Within Slack's formula on r2SCAN+rVV10's elastic constants, BaMgTe2 (Pnma) is found to have a lattice thermal conductivity at 300 K from the Slack model of 1.7 W m-1 K-1.

TiSi2O6 (C2/c) was studied in Slack's formula on r2SCAN's elastic constants, where its lattice thermal conductivity at 300 K from the Slack model equals 12.3 W m-1 K-1.

Zn2PN3 (Cmc21) was studied in Slack's formula on r2SCAN's elastic constants, where its lattice thermal conductivity at 300 K from the Slack model equals 17.3 W m-1 K-1.

Within Slack's formula on r2SCAN's elastic constants, LaYO2(O2) (Cm) is found to have a lattice thermal conductivity at 300 K from the Slack model of 8.1 W m-1 K-1.

Within Slack's formula on r2SCAN+U's elastic constants, SrFe(PO4)F2 (P21/c) is found to have a lattice thermal conductivity at 300 K from the Slack model of 2.1 W m-1 K-1.

Within Slack's formula on r2SCAN's elastic constants, HfSi2O6 (C2/c) is found to have a lattice thermal conductivity at 300 K from the Slack model of 7.3 W m-1 K-1.

When AlNbO4 (C2/m) is measured, the thermal conductivity is 2 W/(m K) (polycrystal, 90.6% dense, 298 K, laser flash with DSC heat capacity). monoclinic AlNbO4 was studied in Slack's formula on r2SCAN's elastic constants, where its lattice thermal conductivity at 300 K from the Slack model equals 10.1 W m-1 K-1.

Within Slack's formula on r2SCAN's elastic constants, Ni2FeSbO6 (R3) is found to have a lattice thermal conductivity at 300 K from the Slack model of 10.8 W m-1 K-1.

When Er2Si2O7 (C2/m) is measured, the thermal conductivity is 4.6 W/(m K) (polycrystal, 295 K, steady-state thermoreflectance). Within Slack's formula on r2SCAN's elastic constants, β-Er2Si2O7 is found to have a lattice thermal conductivity at 300 K from the Slack model of 6.6 W m-1 K-1.

Within Slack's formula on r2SCAN+U's elastic constants, CaCu2V2O8 (P21/c) is found to have a lattice thermal conductivity at 300 K from the Slack model of 0.9 W m-1 K-1.

wolframite-type MgWO4 was studied in Slack's formula on r2SCAN+U's elastic constants, where its lattice thermal conductivity at 300 K from the Slack model equals 6.8 W m-1 K-1.

Within Slack's formula on r2SCAN's elastic constants, γ-Mg2GeO4 is found to have a lattice thermal conductivity at 300 K from the Slack model of 21.4 W m-1 K-1.

La3BiO6 (Cmcm) was studied in Slack's formula on r2SCAN's elastic constants, where its lattice thermal conductivity at 300 K from the Slack model equals 2.27 W m-1 K-1.

BiCuPdSe3 (P212121) was studied in Slack's formula on r2SCAN's elastic constants, where its lattice thermal conductivity at 300 K from the Slack model equals 0.5 W m-1 K-1.

Measurements on La2Be2O5 (C2/c) find a thermal conductivity of 5 W/(m K) (laser rod material). Within Slack's formula on r2SCAN's elastic constants, La2Be2O5 (C2/c) is found to have a lattice thermal conductivity at 300 K from the Slack model of 8.6 W m-1 K-1.

LiHfON (I41md) was studied in Slack's formula on r2SCAN's elastic constants, where its lattice thermal conductivity at 300 K from the Slack model equals 21.0 W m-1 K-1.

LaBi2O4Cl (P4/mmm) was studied in Slack's formula on r2SCAN+rVV10's elastic constants, where its lattice thermal conductivity at 300 K from the Slack model equals 3.1 W m-1 K-1.

In the lab, V2O5 (Pmmn) shows a thermal conductivity of 4.4 W/(m K) (298 K). Within Slack's formula on r2SCAN+U's elastic constants, alpha-V2O5 is found to have a lattice thermal conductivity at 300 K from the Slack model of 3.3 W m-1 K-1.

LuYO2(O2) (Cm) was studied in Slack's formula on r2SCAN's elastic constants, where its lattice thermal conductivity at 300 K from the Slack model equals 9.1 W m-1 K-1.

Lu2Hf2O7 (C2/m) was studied in Slack's formula on r2SCAN's elastic constants, where its lattice thermal conductivity at 300 K from the Slack model equals 0.9 W m-1 K-1.

Within Slack's formula on r2SCAN's elastic constants, zinc-blende BeTe is found to have a lattice thermal conductivity at 300 K from the Slack model of 29.2 W m-1 K-1.

Within Slack's formula on r2SCAN+rVV10's elastic constants, AgIn2AsTe2 (I-4m2) is found to have a lattice thermal conductivity at 300 K from the Slack model of 1.3 W m-1 K-1.

NaCuO2 (C2/m) was studied in Slack's formula on r2SCAN+U's elastic constants, where its lattice thermal conductivity at 300 K from the Slack model equals 5.9 W m-1 K-1.

Y3InS6 (Pnnm) was studied in Slack's formula on r2SCAN's elastic constants, where its lattice thermal conductivity at 300 K from the Slack model equals 2.3 W m-1 K-1.